Calculated properties

HSE06+D3(BJ) predicts that monoclinic Cl in No. 14 (remark: doubtful: it relaxed to a cell whose proportions differ from the given one's by over 8%; without LO-TO splitting) has a highest optical phonon frequency at Γ of 551 cm⁻¹. Experiment gives Cl (Cmce) a highest zone-centre phonon of 540 cm⁻¹ (15 K, Raman spectroscopy).
PET-OMat-S (machine-learned potential) predicts that trigonal ordered W0.75Mo0.25N in No. 156 has a volume per atom of 11.9 A^3/atom.
r2SCAN meta-GGA gives orthorhombic In4GaAsSb4 in No. 44 (-1.2% (001) biaxial strain) a volume per atom of 32.2 A^3/atom.
PBEsol+DMFT predicts that orthorhombic Nb2VN3 in No. 38 has a largest persistent d-electron local moment in the paramagnet of 0.072 Bohr magnetons, a largest instantaneous d-shell magnetic moment of 1.677 Bohr magnetons and a mass enhancement m*/m of 1.133.